MACE-MPA-0 (machine-learned potential) gives NbP4 (space group P4/mmm) a bulk modulus of 131 GPa. PBE+D3(BJ) predicts that CaMgNH (space group I41md) has a bulk modulus of 73 GPa. MACE-MPA-0 (machine-learned potential) gives TiMoAl₂ (space group Pmmm) a bulk modulus of 176 GPa. DFT (PBE) predicts that GaAlP2 (space group P-4m2) has a bulk modulus of 80 GPa. When TiO2 (P42/mnm) is measured, the bulk modulus is 216 GPa (rutile, 298 K). DFT (PBE) predicts that rutile titania has a bulk modulus of 211 GPa. PET-OMat-S (machine-learned potential) predicts that FeAuB₈ (space group C2/m) has a bulk modulus of 186 GPa. EAM (force field) predicts that Fe2Co3Pt3 (space group Pmmm) has a bulk modulus of 200 GPa. Experiment gives unstrained AlCo (Pm-3m) a bulk modulus of 162 GPa. DFT (PBEsol) predicts that AlCo (space group Pm-3m) (in the TiCo lattice) has a bulk modulus of 114 GPa. MACE-MPA-0 (machine-learned potential) gives Pt₃NiGeSi₃ (space group Pm) a bulk modulus of 171 GPa. When MgSe (Fm-3m) is measured, the bulk modulus is 62.8 GPa (powder, energy-dispersive X-ray diffraction under pressure). MACE-MPA-0 (machine-learned potential) predicts that zinc-blende MgSe (space group F-43m) has a bulk modulus of 50 GPa. DFT (PBEsol) gives GaInN₂ (space group P4/mmm) a bulk modulus of 193 GPa. PET-OMAD-S+D3(BJ) (machine-learned potential) predicts that In₃P₂As (space group Imm2) has a bulk modulus of 66 GPa. PET-OMat-S (machine-learned potential) predicts that BiTi2SbO6 (space group Cm) has a bulk modulus of 57 GPa. DFT-LDA predicts that FeSi-type RuGe has a bulk modulus of 206 GPa. Experiment gives Si (diamond, Fd-3m) at ambient pressure a bulk modulus of 98.8 GPa. DFT (PBEsol) predicts that diamond-structure elemental silicon (external pressure of 8 GPa) has a bulk modulus of 126 GPa. DFT (PBE) gives W₃Ag (space group P2/m) a bulk modulus of 236 GPa. PET-OMAD-S (machine-learned potential) predicts that CaZnW₂O₈ (space group P2) has a bulk modulus of 114 GPa. SevenNet-l3i5 (machine-learned potential) gives NaAg2PS4 (space group I-42m) a bulk modulus of 38 GPa. DFT-LDA predicts that Zn₂SeTe (space group P3m1) has a bulk modulus of 63 GPa. PET-OMAD-S (machine-learned potential) gives Ru4GeSi3 (space group R3) a bulk modulus of 189 GPa. PET-OMat-S (machine-learned potential) predicts that YSc2AlN4 (space group Fmmm) has a bulk modulus of 186 GPa. MACE-MPA-0 (machine-learned potential) gives H₂TaNbO₆ (space group C2/c) a bulk modulus of 59 GPa. MACE-MPA-0 (machine-learned potential) predicts that Ga₆AsSb₅ (space group Cm) has a bulk modulus of 49 GPa. MEAM (force field) predicts that Fe2CoNi (space group P-6m2) has a bulk modulus of 194 GPa. DFT (PBEsol) gives NaAlGe (space group F-43m) a bulk modulus of 48 GPa. In the lab, TiN (Fm-3m) shows a bulk modulus of 325 GPa (cubic). DFT-LDA gives rock-salt titanium mononitride a bulk modulus of 321 GPa. PET-OMAD-S (machine-learned potential) gives CaGa2Se4 (space group I-4) a bulk modulus of 27 GPa. PET-OMAD-S (machine-learned potential) gives In₄GaAlAs₆ (space group P3m1) a bulk modulus of 56 GPa. PET-OMAD-S (machine-learned potential) gives ZrVN₂ (space group R-3m) a bulk modulus of 270 GPa. PET-OMat-S (machine-learned potential) predicts that Ta4NbTiC4 (space group C2/m) has a bulk modulus of 245 GPa. PET-OMat-S (machine-learned potential) predicts that La2FeAlO6 (space group P4/mmm) has a bulk modulus of 128 GPa. DFT (PBEsol) predicts that LiAuO (space group Cmme) has a bulk modulus of 69 GPa.